Computed values

* Cs$_{3}$Rb$_{3}$H$_{3}$Br$_{2}$Cl in Cm, no. 8: r2SCAN calculated density 3.221 g cm⁻³, mean NN distance 3.199 Å, lattice parameter along the a axis 8.099 Å, b 14.02 Å, lattice constant c 8.208 Å, angle between the a and c axes of the conventional cell 109.2 deg
* brownmillerite-type Sr$_{2}$In$_{2}$O$_{5}$, +2.4% biaxial strain in the (100) plane: PBEsol volume per atom 15.8 A^3/atom; vs experiment: unstrained Sr2In2O5 (Ima2): volume = 15.46 Å³/atom (diffraction)
* CdMgSTe in Pmm2, no. 25, -2.25% biaxial strain in the (100) plane: TM computed E$_{g}$ 1.03 eV
* SrYAl$_{4}$ in F-43m, no. 216, +1% biaxial strain in the (110) plane, other dimensions held: PBEsol (remark: without LO-TO splitting) highest phonon wavenumber at q = 0 (without LO–TO splitting) 343 1/cm